Simulation summary

Compound & Symmetry & Theory & Remark & Result & experimental value \\
\hline
ZrAu2Al & Fm-3m & WC & doubtful & density of states within about 0.2 eV of the Fermi level 0.340 states/eV per atom & - \\
barite (BaSO4) & - & DFT-PBEsol & - & volume 14.2 Å³/atom & volume = 14.44 Å³/atom (293 K, diffraction) \\